First-principles data

Compound; Symmetry; Theory; Remark; Result; experiment
MoFe₃GaAl; P4/nmm, No. 129; r2SCAN; the magnetic order is undecided; "largest site-resolved magnetic moment 2.41 Bohr magnetons; saturation magnetization 0.00 T; absolute value of the spin polarization at E_F 0.0 %"; -
Mn₂FeCl₆; Pbcn, No. 60; r2SCAN+U+rVV10; -; theoretical electronic band gap 2.83 eV; -
PtI2; I41/a; HSE06+D3; -; theoretical electronic band gap 1.98 eV; -
Fe3F8; C2/m; r2SCAN+U; -; volume 12.7 Å³/atom; -
CuCrF₆; P2₁/m, No. 11; r2SCAN+U; -; net magnetization 0.00 μB per atom; -
LiPbF₃; Pm3̄m, No. 221; r2SCAN; -; volume 11.6 Å³/atom; -
Li2PbGeS4; I-42m; r2SCANh; -; theoretical electronic band gap 3.17 eV; band gap 2.41 eV
ZrCd; P4/mmm, No. 123; r2SCAN; -; volume 21.6 Å³/atom; -
TlBiF₄; R3̄m, No. 166; r2SCAN; -; net magnetization 0.00 μB per atom; -
Ba₂LaNbO₆; C2/m, No. 12; r2SCAN; -; bulk modulus K 130 GPa; -
Si₂NF₅; P2₁, No. 4; r2SCAN+rVV10; -; net magnetization 0.00 μB per atom; -
La2OsC2; Pnma; r2SCAN; -; volume 18.8 Å³/atom; -
Ta₄Pt₅Si₃; Pm, No. 6; PBE; -; E_form -0.65 eV per atom; -
TcOF2; Cmc21; r2SCAN+rVV10; -; volume 12.1 Å³/atom; -
NiIrBe₂; Fm3̄m, No. 225; r2SCAN; -; "rigidity modulus 128 GPa; elastic modulus 324 GPa"; -
NaEuAlNbO6; Cm; PBEsol; -; f → unoccupied band transition energy within Hubbard-I 8.5 eV; -